| Crystal | Symmetry | Case | Theory | Remark | Result | measured |
|---|---|---|---|---|---|---|
| Ir2RhPt | I4/mmm | - | DFT (LDA) | - | calculated energy gap 0.0 eV | - |
| beryllium | P6_3/mmc | pressure: 4.5 GPa | r2SCAN+D4 | - | mean atomic volume 8 Å3/atom | Be (P63/mmc) at ambient pressure: volume 8.11 Å³/atom (diffraction) |
| beta-brass (CuZn) | - | pressure: 4 GPa | DFT-r2SCAN | - | mean atomic volume 12 Å3/atom | CuZn (Pm-3m) at ambient pressure: volume 12.77 Å³/atom (diffraction) |
| NaCl-type cesium fluoride | - | pressure: 2 GPa | DFT-PBEsol | doubtful | mean linear expansion coefficient α at 300 K 22.45 ×10⁻⁶ K⁻¹; Grüneisen parameter at 300 K 1.507 | CsF (Fm-3m) at ambient pressure: Grüneisen parameter 1.49 (expansion); CsF (NaCl type, Fm-3m) at ambient pressure: linear thermal expansion coefficient 32 10⁻⁶/K |
| dibarium nitride | R-3m | - | r2SCAN+SOC | - | mean density of states in a window of roughly ±0.2 eV centred on E_F 0.514 states/eV per atom; average v_F 3.159 10⁵ m/s | - |
| 2H-AgGaO2 | P63/mmc | - | DFT-PBEsol | - | mean atomic volume 12 Å3/atom | AgGaO2 (Pna21): volume 13.59 Å³/atom (293 K, diffraction) |
| AlP2 | P6/mmm | - | DFT-r2SCAN | - | E_f 0.5 eV per atom | - |
| cubic perovskite cesium calcium fluoride | - | pressure: 6 GPa | DFT-PBEsol | - | calculated direct gap E_g,dir 7.630 eV | - |